Simulation summary

At the PBE level, monoclinic CaMgTe4 [P21/c] (remark: doubtful) shows an electron effective mass m* of 0.76 m0.
At the LDA level, a two-dimensional crystal of Cl6CoCr (uniaxial strain ε_xx = +1%, x ∥ shortest lattice vector) shows an E_vac − E_CBM of 5.47 eV.
According to AM05, trigonal HgMnS2 [P3m1] (remark: not the ground state) has a largest local spin magnetic moment μ_spin of 4.343 Bohr magnetons.
At the PET-OMAD-S (machine-learned potential) level, trigonal N2SiZn [P3m1] (+3.6% biaxial strain parallel to (0001)) (remark: without LO-TO splitting) shows a top zone-centre optical mode of 929 cm-1.
In the lab, Ge2Mo (phase not stated) shows a band gap of 0 eV (metallic, no gap). At the r2SCAN+rVV10 level, orthorhombic Ge2Mo shows a theoretical band-gap energy of 0.00 eV.
At the PBEsol level, tetragonal Co3FeMnNi3 [P4mm] (ε_[001] = +3%, uniaxial) shows a magnetic moment of 1.34 μB/atom.
According to r2SCAN, tetragonal As2Co2Sr [I4/mmm] has a mean atomic volume of 18.1 Å³ per atom.
According to PBE, tetragonal Hf2O8SiW [I-4m2] (remark: doubtful: a missing or small moment may come from starting with too little spin, or none) has a formation energy from the elements of -2.68 eV/atom.
At the GFN1-xTB (tight binding) level, orthorhombic Al5As4InP2 [Pmm2] shows a mean atomic volume of 22.2 Å³ per atom.
According to PBE, rhombohedral HfO10Ti2Zr2 [R-3m] has an a-axis lattice constant of 3.560 Å, a length of lattice vector c of 42.77 Å, a ρ_calc of 6.544 g cm⁻³ and a mean distance to the closest neighbouring atom of 2.120 Å.
According to r2SCAN, NbRu3Al2 [P-3m1] (remark: doubtful: it includes the strain energy of another functional's geometry) has a formation energy from the elements of -0.72 eV/atom.
According to PBEsol, zinc-blende BeS [F-43m] has a mean atomic volume of 14.2 Å³ per atom.
According to PBEsol, rhombohedral Cd5SeTe4 [R3m] (+1.6% biaxial strain parallel to (0001)) has an a-axis lattice constant of 4.610 Å, a length of lattice vector c of 54.74 Å, a ρ_calc of 5.693 g cm⁻³, a mean distance to the closest neighbouring atom of 2.771 Å, a shortest Te–X distance (X in the first shell) of 2.810 Å and a maximum first-shell bond length around tellurium of 2.820 Å.
According to MACE-MPA-0 (machine-learned potential), IrCo2 [C2/c] (-2.25% biaxial strain in the (001) plane) has a mean atomic volume of 11.8 Å³ per atom.
According to SevenNet-l3i5 (machine-learned potential), tetragonal Cu7Ir [P4/mmm] (ε_[110] = +1.5%, uniaxial) has a strain energy of 0.964 meV atom⁻¹ and a uniaxial stress (+ tensile, − compressive) of 1.600 GPa.
At the PBEsol level, monoclinic GeIn2O7Sn [Cm] shows a directional harmonic mean hole mass ⟨1/m_h*⟩⁻¹ of 2.140 m0.
At the PBEsol level, trigonal AgB2C2In [P-3m1] shows a mean atomic volume of 11.0 Å³ per atom.
According to PBE, rhombohedral NiRuSi4 [R-3m] has a formation energy from the elements of -0.30 eV/atom.
In experiments on unstrained CdCl2 (R-3m), the band gap is 6.4 eV (single crystal, near-normal-incidence reflectance). At the HSE06@PBE level, rhombohedral CdCl2 [R-3m] (+1.5% biaxial strain parallel to (0001)) shows a theoretical band-gap energy of 4.60 eV.
According to LDA (VWN), tetragonal MgO2Zn [P4/mmm] (ε_[100] = +1%, uniaxial) (remark: doubtful) has a directional harmonic mean hole mass ⟨1/m_h*⟩⁻¹ of 0.732 m0.
According to RPBE+SOC, a two-dimensional crystal of HfO2 has a theoretical lowest direct band-gap energy E_dir of 5.169 eV.
In experiments on O4TaY (P2/c), the volume is 12.25 Å³/atom (diffraction). At the MACE-MPA-0 (machine-learned potential) level, tetragonal O4TaY [P-4m2] shows a mean atomic volume of 11.7 Å³ per atom.
Experimentally, CdAl2Se4 (Fd-3m) has a density of 5.13 g/cm³ (spinel, high-pressure phase, made at 4.5 GPa and 400 C, X-ray density) and a = 10.77 Å (spinel, metastable high-pressure phase). According to PBE, CdAl2Se4 [Fd-3m] has a ρ_calc of 4.861 g cm⁻³, a mean distance to the closest neighbouring atom of 2.603 Å, an a-axis lattice constant of 10.96 Å and a ⟨d⟩ from the Cd site to its 4 NNs of 2.639 Å.
According to PBEsol, rhombohedral Ga2InO6Y [R3] has an electron effective mass m* of 0.26 m0.
As measured, CoPt (P4/mmm) has a formation enthalpy of -26.8 kJ/mol (ordered). At the r2SCAN level, L11 CoPt (remark: not the ground state; doubtful: it includes the strain energy of another functional's geometry) shows a formation energy from the elements of -0.02 eV/atom.
At the PBE level, orthorhombic NbSe8V2W [Imm2] (remark: doubtful: it includes the strain energy of another functional's geometry) shows a formation energy from the elements of -0.45 eV/atom.
According to PBEsol, hexagonal NbP [P-6m2] (+0.5% biaxial strain parallel to (0001)) has an electronic DOS in a window of about ±0.2 eV centered on the Fermi energy of 0.267 states/eV per atom, a mean Fermi speed of 3.175 10⁵ m/s, a strain energy of 0.702 meV atom⁻¹ and a mean in-plane stress (negative in compression) of 1.425 GPa.
According to LDA, hexagonal S2Te2VW [P-6m2] (in the unit cell of WMoS2Te2) has a magnetic moment of 0.16 μB/atom.
According to PBE+SOC, monoclinic GeSi3 [C2] (remark: doubtful: it includes the strain energy of another functional's geometry) has a formation energy from the elements of 0.17 eV/atom.
According to PET-OMat-S (machine-learned potential), rhombohedral CdTe2Zn [R3m] (+3.6% shear deformation between [1-100] and [0001]) has a strain energy of 1.905 meV atom⁻¹ and a shear stress σ_s of 0.519 GPa.
As measured, unstrained AlB2Fe2 (Cmmm) has an ordered moment of 1.22 μB (for Fe, 5 K, SQUID saturation magnetization per Fe atom). At the PBEsol level, orthorhombic AlB2Fe2 [Cmmm] (+1.6% biaxial strain parallel to (001)) shows an electronic DOS in a window of about ±0.2 eV centered on the Fermi energy of 0.479 states/eV per atom, a near-E_F spin polarization of -12.90 % and a largest local spin magnetic moment μ_spin of 1.283 Bohr magnetons.
At the r2SCAN level, Li2MgSb [P4/mmm] (on the lattice of Li2MgBi) shows a lowest q = 0 optical phonon frequency ν_opt (minus sign if imaginary) of 129.7 cm-1.